Compound	Symmetry	System	measured	Theory	Remark	Result
infinite-layer SrFeO2	P4/mmm	spins alternating (001) planes	-	optB88-vdW	-	magnetic moment 0.00 μB per atom
NbSiC2	P63mc	-	-	DFT-PBEsol	-	total DOS at the Fermi energy 0.412 states/eV per atom; VRH shear modulus G 93.63 GPa; Young's modulus E in the Hill approximation 243.1 GPa; elastic stiffness coefficient c11 372.5 GPa; elastic stiffness coefficient c12 117.8 GPa; elastic stiffness coefficient c13 123.1 GPa
barium tin oxide BaSnO2	P4mm, No. 99	-	-	rev-vdW-DF2	-	lowest zone-center optical phonon frequency (negative if imaginary) 127.6 1/cm
KLaTi2O6	P4/mmm	-3% biaxial strain in the (100) plane	-	DFT (LDA)	doubtful	hole effective mass mh* harmonically averaged over directions 1.287 m_0
MoO3	-	sheet, +0.8% biaxial strain in its plane	-	DFT-HSE06	-	calculated minimum vertical band gap 4.258 eV
MoCoNi intermetallic	I4mm, No. 107	-	-	DFT-PBEsol	-	volume per atom 11.9 Å³/atom
yttrium scandium gallium nitride Y3Sc4GaN8	Pmmm, No. 47	+1% strain applied along the [100] axis	-	HSE06+D3(BJ)-ATM	-	calculated minimum vertical band gap 1.131 eV
Co3K2Ge5O14	P-1, No. 2	-	-	PBE+U	-	magnetic moment 0.38 μB per atom
In2B3Sb5	Fmm2	at 0.5 GPa	-	DFT-PBE	-	calculated band-gap energy 0.00 eV
Pt3Ag intermetallic	Cmmm, No. 65	-0.5% strain applied along the [001] axis	unstrained Pt3Ag (Pm-3m): volume 14.83 Å³/atom (diffraction)	EAM (force field)	-	volume per atom 15.0 Å³/atom
InTe	-	sheet, +2% biaxial strain in its plane	-	DFT-PBE	-	E_vac − E_CBM 4.32 eV
bismuth iron aluminum oxide Bi2FeAlO6	R3, No. 146	+1% (0001) biaxial strain	-	DFT-PBEsol	not the ground state; doubtful: two programs disagree under PBEsol	electron effective mass m* 4.91 m_0